Calculated properties

At the PBEsol level, TiZr2HfO8 [Cmm2, #35] shows a volume of 12.0 A^3/atom. According to PBE+U, MnMgTe2 [P-4m2, #115] has a volume of 34.2 A^3/atom. According to PET-OMat-S (machine-learned potential), NbTaScYO8 [P2, #3] has a volume of 12.6 A^3/atom. Experimentally, BaBiO2I (Cmcm) has a volume of 24.69 Å³/atom (diffraction). At the r²SCAN+D3(BJ) level, BaBiO2I [Cmcm] shows a volume of 25.0 A^3/atom. At the r²SCAN+D3(BJ) level, Zr3TaS8 [P2/m] shows a volume of 21.7 A^3/atom. According to PBE+U, NiLuCa3O6 [R-3c, #167] has a volume of 12.4 A^3/atom. As measured, BiRh (P63/mmc) has a volume of 20.55 Å³/atom (diffraction). At the PET-OMat-S (machine-learned potential) level, NiAs-type BiRh shows a volume of 21.6 A^3/atom. According to LDA, ilmenite CdSnO3 [R-3] has a volume of 12.6 A^3/atom. According to PET-OMat-S (machine-learned potential), FeCuIr4Se8 [F-43m] (-0.5% uniaxial strain along [001]) (remark: not the ground state) has a volume of 20.4 A^3/atom. According to PBEsol, Sr2CoMoO6 [Fm-3m] (at 2 GPa) (remark: doubtful) has a volume of 11.8 A^3/atom. According to MACE-MPA-0 (machine-learned potential), SnGe3Se2Te2 [C2/m, #12] has a volume of 26.0 A^3/atom. At the PBEsol level, Ti3SiSe8 [C2/m, #12] ((100) in-plane biaxial strain of -1.6%) shows a volume of 20.2 A^3/atom. According to PET-MAD-S 1.6 (machine-learned potential), Ti3HfO8 [C222, #21] (at 16 GPa) has a volume of 11.1 A^3/atom. At the GFN1-xTB (tight binding) level, Si2GeSn [Pmm2, #25] shows a volume of 24.7 A^3/atom. At the SevenNet-l3i5 (machine-learned potential) level, Cd2Zn2S3Se [Cm] shows a volume of 24.1 A^3/atom. According to PBEsol, InScN2 [R-3m, #166] ((0001) in-plane biaxial strain of -1.2%) has a volume of 11.6 A^3/atom. In the lab, Ga2O3 (C2/m) at ambient pressure shows a volume of 10.44 Å³/atom (273 K, diffraction). According to GFN1-xTB (tight binding), alpha-Ga2O3 [R-3c, #167] (at 3 GPa) has a volume of 10.2 A^3/atom. According to CHGNet 0.3.0 (machine-learned potential), Ga3AsP2O12 [C2, #5] has a volume of 14.1 A^3/atom. At the PET-OMat-S (machine-learned potential) level, SrCN2 [R-3m] shows a volume of 10.5 A^3/atom. According to revPBE, Pb2SeTe [R-3m, #166] has a volume of 33.3 A^3/atom. According to SevenNet-0 (machine-learned potential), AlB2-type NbB2 has a volume of 9.4 A^3/atom. According to r2SCAN, Ga3AlAs4 [P3m1] has a volume of 22.8 A^3/atom. In experiments on MgO (Fm-3m), the volume is 9.35 Å³/atom (300 K, diffraction). According to SevenNet-l3i5 (machine-learned potential), MgO [Fm-3m, #225] has a volume of 9.6 A^3/atom. According to r2SCAN, GeSi2 [P-3m1, #164] ((0001) in-plane biaxial strain of -2.4%) has a volume of 20.2 A^3/atom. Measurements on NbYO4 (C2/c) at ambient pressure find a volume of 12.22 Å³/atom (diffraction). According to r2SCAN, fergusonite NbYO4 [C2/c, #15] (at 5 GPa) has a volume of 11.9 A^3/atom. According to LDA, Ti2SrCaO6 [Amm2, #38] ((001) in-plane biaxial strain of -1%) has a volume of 11.2 A^3/atom. At the MEAM (force field) level, B33 ZrCu (uniaxial strain ε = +2% along [001]) (remark: doubtful: it relaxed to a cell whose proportions differ from the given one's by over 8%) shows a volume of 17.6 A^3/atom. According to MACE-MPA-0 (machine-learned potential), AlGaNAs [P3m1, #156] has a volume of 16.7 A^3/atom. At the MACE-MPA-0 (machine-learned potential) level, PtCoSi2 [P2_1, #4] ((001) in-plane biaxial strain of -1%) shows a volume of 12.7 A^3/atom. In experiments on unstrained ZrO2 (P21/c), the volume is 11.70 Å³/atom (diffraction). At the PBE level, rutile-type ZrO2 ((001) in-plane biaxial strain of -0.75%) shows a volume of 12.8 A^3/atom. According to r2SCAN, In2ScY3N6 [Pmmm, #47] ((001) in-plane biaxial strain of +1%) has a volume of 13.8 A^3/atom. According to PBE+D3, AlGaF6 [R-3] (+2.25% biaxial strain in the (0001) plane) has a volume of 11.5 A^3/atom.